When Na₃UGe₂Te₆ in #12 is calculated with r2SCAN+rVV10, the average volume per atom is 29.9 Å³/atom.
When MgCoIr in #74 is calculated with r²SCAN, the average volume per atom is 14.8 Å³/atom.
We ran r²SCAN on Y₂Ga₃Ge in #25 and found that its average volume per atom is 20.6 Å³/atom.
We ran r2SCAN+U on V₂(PO₄)(P₂O₇) in #2 and found that its average volume per atom is 12.3 Å³/atom.
When Mg5Ga4Sn in P4/mmm is calculated with r²SCAN, the average volume per atom is 19.5 Å³/atom.
When Ba₃Cu₂O₄Cl₂ in #51 is calculated with r2SCAN+U, the average volume per atom is 19.0 Å³/atom. When it is measured, the volume is 18.88 Å³/atom (diffraction).
When manganese pyrovanadate (Mn₂V₂O₇) in #14 is calculated with r2SCAN+U, the average volume per atom is 12.7 Å³/atom. In experiments on Mn2V2O7 (C2/m), the volume is 12.85 Å³/atom (diffraction).
We ran r²SCAN on TiPdAuZn in #216 and found that its average volume per atom is 15.4 Å³/atom.
We ran r2SCAN+rVV10 on gold diantimonide (AuSb₂) in #164 and found that its average volume per atom is 24.5 Å³/atom. When AuSb2 (Fm-3m) is measured, the volume is 24.57 Å³/atom (diffraction).
We ran r2SCAN+rVV10 on K₅PaTe₅ in #12 and found that its average volume per atom is 42.2 Å³/atom.
We ran r2SCAN+U on KCeMnWO₆ in #160 and found that its average volume per atom is 13.2 Å³/atom.
We ran r2SCAN+rVV10 on SrLaAsS in R3m and found that its average volume per atom is 28.7 Å³/atom.
When ScAg₅Zn₆ in #71 is calculated with r²SCAN, the average volume per atom is 16.0 Å³/atom.
When Li2PmCoH8 in P-3m1 is calculated with r²SCAN, the average volume per atom is 8.1 Å³/atom.
When Y₄IrCu₃ in #25 is calculated with r²SCAN, the average volume per atom is 21.5 Å³/atom.
When (NH4)2HAsO4 in P21/c is calculated with r2SCAN+rVV10, the average volume per atom is 8.7 Å³/atom. Experiment gives (NH4)2HAsO4 (P21/c) a volume of 9.01 Å³/atom (293 K, diffraction).
When NiRuPt₁₄ in #38 is calculated with r²SCAN, the average volume per atom is 15.1 Å³/atom.
When YSc in #12 is calculated with r²SCAN, the average volume per atom is 29.0 Å³/atom.
We ran r²SCAN on BaSr₂TeO₆ in #148 and found that its average volume per atom is 16.2 Å³/atom.
When Mg₃₀CoFeO₃₂ in #123 is calculated with r2SCAN+U, the average volume per atom is 9.3 Å³/atom.
We ran r2SCAN+U on NiPuF₆ in #148 and found that its average volume per atom is 14.7 Å³/atom.
We ran r²SCAN on SrAgIn₃ in #107 and found that its average volume per atom is 26.7 Å³/atom.
When K₄TlMn₃Br₁₂ in #229 is calculated with r2SCAN+U+rVV10, the average volume per atom is 31.6 Å³/atom.
When Pb₃SnSe₄ in #123 is calculated with r2SCAN+rVV10, the average volume per atom is 28.4 Å³/atom.